DFT results

[r2SCAN+U] PdCrF6 (P-1): bulk modulus B0 = 50 GPa
[r2SCAN] Cs2MnTe2 (#72), (010) slab: valence band maximum below the vacuum level = 3.31 eV
[r2SCAN+rVV10] orthorhombic perovskite barium hafnium sulfide, (100) slab: specific surface energy = 0.79 J/m^2
[r2SCAN+DMFT at 600 K with a fixed double counting] fcc nickel, double counting: fixed, kelvin: 600, wavelength: 555: PM-phase bandgap Eg in the DMFT calculation of optical spectra = 0.0 eV, reflectivity at 555 nm (DMFT) = 61 %, DMFT absorption coefficient at 555 nm = 76.3 per μm, DMFT optical spectral weight below 0.5 eV relative to band theory = 70 %, fraction of incident solar energy absorbed by the flat metal surface in DMFT = 31 %, T_vis of a 10 nm metal film from DMFT = 29 % [experimental value: Ni (Fm-3m): band gap = 0 eV (a metal, no gap)]
[Boltzmann equation in PET-OMat, on a structure that the potential relaxed and DFT didn't] NiRhTeO6 (#102), temperature: 300 (remark: without scattering by spins): κL along b at 300 K (BTE, MLIP) = 17.12 W/m-K, c-axis κ_lat at 300 K from Boltzmann transport with a machine-learned force field = 22.38 W/m-K
[r2SCAN] Pt7Cu5 (Pmm2): spectral width of the hyperbolic region = 0.00 eV, CIELAB chroma C*ab = 5, lightness L* = 86, colour coordinate a* = 1, CIELAB yellow-blue coordinate b* = 5, minimum ħω_p over polarizations = 4.18 eV
[r2SCAN] NaSrLaF6 (#143): calculated electronic band gap = 7.39 eV
[r2SCAN+rVV10] KBO2 (R-3c): heat of formation = -2.50 eV per atom [experimental value: formation enthalpy = -981.6 kJ/mol, or -2.543 eV/atom (298.15 K)]
[r2SCAN] Ni3Sn7 (#229): minimum over directions of the r2SCAN phonon-limited resistivity ρ at 300 K = 63.38 μΩ-cm, resistivity ratio of the least conductive to the most conductive direction at the r2SCAN level = 1.00, ρph(77 K) from Ziman's formula with r2SCAN = 13.72 μΩ-cm, temperature coefficient of the phonon-limited resistivity at 300 K in r2SCAN = 0.342 % per K, Drude mean free time of electrons at 300 K from the r2SCAN functional = 4.7 fs, r2SCAN plasma frequency = 4.07 eV
[r2SCAN] Sc2BC2 (I4/mmm): elastic shear modulus = 78 GPa, Young's modulus = 198 GPa
[HSE06] ilmenite-type magnesium metastannate (#148): calculated minimum vertical gap between the valence and conduction bands = 4.82 eV, density = 5.64 g/cc, formation energy with respect to competing phases = 15 meV per atom
[r2SCAN+rVV10] YSc3S6 (#148): density = 3.07 g/cc, formation energy with respect to competing phases = 121 meV per atom, energy of cohesion = 5.70 eV per atom